Simulation summary

barium strontium copper oxide (Ba2SrCu3O6) in C2/m by MACE-MPA-0 (machine-learned potential) => formation energy -1.74 eV per atom
MgHgSe2 in Pmn21 by LAK (remark: doubtful: it includes the strain energy of another functional's geometry) => formation energy -0.64 eV per atom
Ca2Os2Si2C in C2/m by PBEsol => formation energy -0.51 eV per atom
titanium vanadium molybdenum carbide (Ti2VMoC4) in P2/m by r2SCAN => formation energy -0.70 eV per atom
Sc2Rh3In2 in R-3m by HSE06 => formation energy -0.95 eV per atom
MgSb2O6 in P-31m by SevenNet-0 (machine-learned potential) => formation energy -1.75 eV per atom [expt.: MgSb2O6 (P42/mnm): formation enthalpy = -1733 kJ/mol (at 298 K, from the Gibbs energy and entropy)]
lanthanum bromide (LaBr3) in Cmcm by r²SCAN+D3(BJ) => formation energy -2.51 eV per atom [expt.: LaBr3 (P63/m): formation enthalpy = -907.3 kJ/mol (powder, 298.15 K, solution calorimetry in HCl)]
Ba2Zn2SiGe in P-6m2 by HSE06 (remark: doubtful: it includes the strain energy of another functional's geometry) => formation energy -0.48 eV per atom
BeMg3SeS3 in Cm by PBEsol => formation energy -1.21 eV per atom
intermetallic Hf2RhAl3 in R-3m by r2SCAN => formation energy -0.75 eV per atom
scandium indium selenide (Sc2InSe) in R3m by r2SCAN => formation energy -1.10 eV per atom
mercury aluminum gallium selenide (HgAlGaSe2) in C2/m by SevenNet-0 (machine-learned potential) (remark: doubtful: it relaxed to a cell whose proportions differ from the given one's by over 8%) => formation energy -0.54 eV per atom
Sn3Mg3Se5Te in P3m1 by r2SCAN => formation energy -0.73 eV per atom
intermetallic Ti2Cu3Ag in P-6m2 by HSE06 => formation energy 0.05 eV per atom
calcium magnesium selenide (CaMgSe2) in R3m by LDA => formation energy -1.61 eV per atom
magnesium tin telluride (Mg3Sn2Te5) in C2/m by PBEsol => formation energy -0.59 eV per atom